Simulation summary

beta-gallium mononitride | HSE06@PBE | calculated band gap: 3.03 eV [experiment: band gap = 3.3 eV (zincblende, 0 K, direct)]
ordered Hf₀.₅Zr₀.₅Br₃.₅Cl₀.₅ (P1) | HSE06@PBE | calculated band gap: 4.20 eV
CoMoS₂Se₂ (Cm), two-dimensional crystal, 1 layer | rev-vdW-DF2 | calculated band gap: 0.00 eV
(010) ordered Ga₀.₅Al₀.₅N surface (Pmc2₁), 11.0 Å film | HSE06@PBE | calculated band gap: 3.34 eV
tetragonal magnesium dihydride | r2SCAN meta-GGA | calculated band gap: 4.38 eV
PtSi₂Zr (Pmn2₁) | rev-vdW-DF2 | calculated band gap: 0.00 eV
white tin (elemental tin), (100)-oriented surface, 8.7 Å film | r2SCAN+SOC | calculated band gap: 0.00 eV [experiment: bulk Sn (I41/amd): band gap = 0 eV (a metal, no gap)]
(112̄0) CuNi surface (P6̄m2), 6.2 Å film | r2SCAN meta-GGA | calculated band gap: 0.00 eV
(110) diamond cubic elemental silicon surface, 7.7 Å film, hydrogen-capped | GGA-PBEsol | calculated band gap: 1.10 eV [experiment: bulk Si (crystalline, Fd-3m): band gap = 1.1 eV]
Sb₂Te₃ (diantimony tritelluride) (R3̄m), two-dimensional crystal, 2 layers | HSE06 hybrid DFT | calculated band gap: 0.63 eV [experiment: bulk Sb2Te3 (R-3m): band gap = 0.3 eV (300 K)]
(100) matlockite-type samarium oxide chloride surface, 3.9 Å film | GGA-PBEsol | calculated band gap: 0.00 eV [experiment: bulk SmOCl (tetragonal layered, DyOCl-type, P4/nmm): optical gap = 4.74 eV (powder, diffuse reflectance spectroscopy)]
ordered Ta₀.₅Nb₀.₅PO₅ (P4mm) | r2SCAN+rVV10 | calculated band gap: 3.61 eV
ordered Sn₀.₂₅Ge₀.₇₅O₂ (Immm) | DFT-LDA | calculated band gap: 1.54 eV
(110) zinc-blende Si₀.₅Ge₀.₅ surface, 3.9 Å film, hydrogen-capped | PW91 | calculated band gap: 2.15 eV [experiment: Si0.5Ge0.5 (alloy, amorphous): optical gap = 1.43 eV (film, hydrogenated a-Si,Ge:H, about 50 at.% Ge, magnetron sputtered, Tauc plot)]
(100) beta-AlGaO₃ surface, 17.7 Å film | PBE0@PBE | calculated band gap: 5.51 eV [experiment: AlGaO3 (alloy, R-3c): band gap = 6.45 eV (film, XPS energy-loss onset)]
AgAsBiCl (R3m), two-dimensional crystal, 1 layer | HSE06@PBE | calculated band gap: 0.98 eV
LaScO₃ (lanthanum scandium oxide) (C2/m) | HSE06 hybrid DFT | calculated band gap: 4.79 eV [experiment: LaScO3 (Pnma): band gap = 6.0 eV (onset of optical conductivity)]
(100) Al₂B₃N₅ surface (C2), 6.3 Å film | HSE06@PBE | calculated band gap: 4.70 eV
(010) Ca₂GaSn surface (Amm2), 9.1 Å film | GGA-PBEsol | calculated band gap: 0.00 eV
ordered Ga₀.₆Al₀.₄As (Cm) | HSE06@PBE | calculated band gap: 1.71 eV [experiment: Ga0.6Al0.4As (alloy, F-43m): band gap = 1.92 eV (film, 296 K, band-edge photoluminescence peak energy, composition by AES)]
BaSr4O5 (Immm), (010) surface, 10.4 Å film | GGA-PBEsol | calculated band gap: 2.41 eV
(010) ordered Ga₀.₈Al₀.₂As₀.₈Sb₀.₂ surface (Cm), 6.1 Å film | r2SCAN+rVV10 | calculated band gap: 0.34 eV
Al₂S₃ (dialuminum trisulfide) (R3̄c), (0001)-oriented surface, 10.9 Å film | HSE06 hybrid DFT | calculated band gap: 2.20 eV [experiment: bulk Al2S3 (wurtzite): band gap = 4.1 eV (298 K)]
Ag (metallic silver) (Fm3̄m), (110)-oriented surface, 17.6 Å film | GGA-PBE | calculated band gap: 0.00 eV [experiment: bulk Ag (Fm-3m): band gap = 0 eV (a metal, no gap)]
InSbTe₃ (R3m), two-dimensional crystal, 2 layers | vdW-DF2 (remark: doubtful: so small a gap may close between the k-points) | calculated band gap: 0.03 eV
ordered AlTe₀.₅Se₀.₅, two-dimensional crystal | HSE06@PBE | calculated band gap: 2.34 eV
(100) GaIn₂P₃ surface (Imm2), 8.0 Å film | PBE+D3(BJ) | calculated band gap: 1.30 eV
(110) gamma''-iron mononitride surface, 16.2 Å film | GGA-PBEsol (remark: doubtful) | calculated band gap: 0.00 eV
(110) zinc-blende boron monophosphide surface, 7.9 Å film | HSE06 hybrid DFT | calculated band gap: 1.34 eV [experiment: bulk BP (F-43m): band gap = 2.0 eV (300 K)]
zinc-blende carborundum | HSE06+D3(BJ) | calculated band gap: 2.26 eV [experiment: band gap = 2.36 eV (3C, approximate)]
Cd2SeTe (P3m1) | HSE06@PBE | calculated band gap: 0.83 eV
face-centered cubic thorium | TPSS | calculated band gap: 0.00 eV [experiment: band gap = 0 eV (a metal, no gap)]